* MgZnO₂ [P4/nmm, tetragonal], (100) surface plane, 6.0 Å film: HISS calculated minimum direct band gap 3.187 eV; vs experimental value: MgZnO2 (alloy, P63mc): band gap 4.5 eV (film)
* Pb₂HgF₆ [Immm, orthorhombic], (110) surface plane, 10.0 Å film: r2SCAN calculated minimum direct band gap 3.358 eV
* digallium pentatelluride (Ga₂Te₅) [I4/m, tetragonal], (101) surface plane, 20.6 Å film: HSE06 calculated minimum direct band gap 1.780 eV; vs experimental value: Ga2Te5 (I4/m): smallest direct gap 1.36 eV (film, optical absorption corrected for scattering)
* MgAgP [F4̄3m, cubic], (110) surface plane, 10.7 Å film: r2SCAN calculated minimum direct band gap 0.336 eV
* WSeTe [Pmmn, orthorhombic], freestanding sheet, 2 layers: HSE06 calculated minimum direct band gap 1.504 eV
* SnGeS₂Se₂ [P2₁/m, monoclinic], freestanding sheet, 2 layers: HSE06 calculated minimum direct band gap 1.162 eV, hole effective mass (harmonic mean over directions) 0.439 m0
* Pb₃Sn₂Se₅, (010)-oriented slab, about 9 Å thick ({100} on the underlying cubic axes): HSE06 calculated minimum direct band gap 0.909 eV
* beryllium diphosphide (BeP₂) [P2₁/c, monoclinic], (001) surface plane, 3.4 Å film: HSEsol calculated minimum direct band gap 1.456 eV
* HfZrSn₂S₈ [I4̄m2, tetragonal], (100) surface plane, 12.5 Å film: HSE12 calculated minimum direct band gap 1.856 eV
* B4P2AsSb [R3m], (11-20) surface, 6.7 Å film: PBEsol calculated minimum direct band gap 0.600 eV
* NbCoGe [F4̄3m, cubic], (110) surface plane, 10.0 Å film: HSE06 calculated minimum direct band gap 0.307 eV
* RbHg₂InTe₄ [I222, orthorhombic], (010) surface plane, 13.2 Å film: rev-vdW-DF2 calculated minimum direct band gap 1.550 eV
* PdGeSe₄ [P2/m, monoclinic], freestanding sheet, 2 layers: HSE06+D3(BJ) calculated minimum direct band gap 1.026 eV
* PdP₂S₆ [C2, monoclinic], freestanding sheet, 1 layer: r2SCAN+D3(BJ) calculated minimum direct band gap 1.164 eV
* ZnWN₂ [P6₃/mmc, hexagonal], (112̄0) surface plane, 4.3 Å film: HSE06 calculated minimum direct band gap 0.725 eV
* La₂PdNiSb₂ [P6̄m2, hexagonal], (112̄0) surface plane, 4.5 Å film: vdW-DF2 calculated minimum direct band gap 0.224 eV
* Na2Ta2SeS3 [P3m1]: HISS calculated minimum direct band gap 1.731 eV, hole effective mass (harmonic mean over directions) 0.540 m0
* Ga₅P₂Sb₃ [R3m, rhombohedral], (112̄0) surface plane, 6.2 Å film: TASK calculated minimum direct band gap 0.961 eV; vs experimental value: GaP0.40Sb0.60 (alloy, zinc blende, F-43m): band gap 1.04 eV (film, 300 K, spectroscopic ellipsometry)
* Hg2ZnO3 [Cmc21], (100) surface, 10.5 Å film: PBEsol calculated minimum direct band gap 0.461 eV
* Ge₂Si₅C [Cm, monoclinic], (010) surface plane, 3.7 Å film: r2SCAN+D3(BJ)+SOC calculated minimum direct band gap 0.533 eV
* sodium peroxide (NaO) [Cmce, orthorhombic]: WC calculated minimum direct band gap 2.761 eV
* Ba2SrS3 [P-3m1]: SCAN calculated minimum direct band gap 2.837 eV
* Ti₂FePtSb₂ [I4̄2d, tetragonal], (110) surface plane, 6.4 Å film: r2SCAN+rVV10 calculated minimum direct band gap 0.216 eV
* yttria (Y₂O₃), (001)-oriented slab, about 13 Å thick, with Lu for the outermost Y: PBEsol calculated minimum direct band gap 3.057 eV